Formula & Symmetry & System & expt. & Functional & Remark & Result \\
\hline
AlBN2 & Amm2 & at 2 GPa & - & optB88-vdW & - & average electron effective mass 0.67 m0 \\
nickeline (NiAs) & P63/mmc & at 5 GPa & - & PBEsol & without LO-TO splitting & highest phonon wavenumber at q = 0 (without LO–TO splitting) 316 cm-1 \\
monoclinic MgCdZn$_{2}$O$_{4}$ & Pm, #6 & +1% uniaxial strain along [001] & - & LDA & - & maximum first-shell bond length around cadmium 2.189 Å; mean transverse normal strain -0.392 % \\
orthorhombic BaCaZr$_{2}$O$_{6}$ & Pmm2, #25 & - & - & PBEsol & - & mean atomic volume 14.4 Å^3/atom \\
tetragonal YPb$_{2}$NbO$_{6}$ & P4/mmm, #123 & - & - & SevenNet-l3i5 (machine-learned potential) & - & lowest zone-center optical phonon frequency (negative if imaginary) -309.3 cm-1 \\
TiO$_{2}$(B) & C2/m, #12 & -1% uniaxial strain along [010] & TiO2 (C2/m): a = 12.179, b = 3.741, c = 6.525 Å (powder, diffraction, on the paper's own axes); unstrained TiO2 (TiO2(B), monoclinic, C2/m): density = 3.73 g/cm³ & r²SCAN & - & lattice parameter along the a axis 12.27 Å; lattice parameter b 3.706 Å; c lattice constant 6.577 Å; crystal density 3.713 g/cc; mean distance to the closest neighbouring atom 1.852 Å; minimum first-shell coordination distance d$_{min}$ of Ti 1.770 Å \\
K3ClI2 & P-3m1 & - & - & r²SCAN & - & formation energy from the elements -1.95 eV atom⁻¹ \\
tetragonal ZrWSe$_{4}$ & P4/mmm, #123 & - & - & PET-OMat-S (machine-learned potential) & without LO-TO splitting & highest phonon wavenumber at q = 0 (without LO–TO splitting) 214 cm-1 \\
orthorhombic LuVGe$_{4}$ & F222, #22 & - & - & rSCAN & - & density of states N(E) averaged over approximately E$_{F}$ ± 0.2 eV 0.407 states/eV per atom \\
trigonal LiSrLaNb$_{3}$O$_{9}$ & P3m1, #156 & on the lattice of LiSrLaTi3O9 & - & PBE & - & mean distance to the closest neighbouring atom 2.074 Å; average nearest-neighbor distance at the 6-coordinate Nb site 1.964 Å \\
cubic NaSbF$_{6}$ & Fm-3m, #225 & - & a = 8.203 Å & PBEsol & - & lattice parameter along the a axis 8.427 Å; crystal density 2.872 g/cc; mean distance to the closest neighbouring atom 1.958 Å; minimum first-shell coordination distance d$_{min}$ of F 1.909 Å; maximum first-shell bond length around fluorine 1.909 Å \\
Nd3GdAl4O12 & Pm & - & - & PBE+U & - & lattice parameter along the a axis 5.355 Å; lattice parameter b 7.569 Å; c lattice constant 5.356 Å; angle β between the conventional lattice vectors a and c 90.10 degrees \\
monoclinic SnSiO$_{4}$ & P2, #3 & at 4.5 GPa & - & PBE & - & mean atomic volume 13.1 Å^3/atom \\
NaO & Immm & -1.2% biaxial strain in the (010) plane & - & PBEsol & - & hole effective mass (harmonic mean over directions) 2.774 m0 \\
β-Mg2P2O7 & C2/m & -1.6% biaxial strain in the (001) plane & unstrained Mg2P2O7 (monoclinic, P21/c): density = 3.058 g/cm³ & PBEsol & - & lattice parameter along the a axis 6.344 Å; lattice parameter b 8.169 Å; c lattice constant 4.562 Å; crystal density 3.206 g/cc; mean distance to the closest neighbouring atom 1.625 Å; minimum first-shell coordination distance d$_{min}$ of P 1.529 Å \\
4H-Ge & - & at 6 GPa & - & r²SCAN & - & calculated band gap E$_{g}$ 0.34 eV \\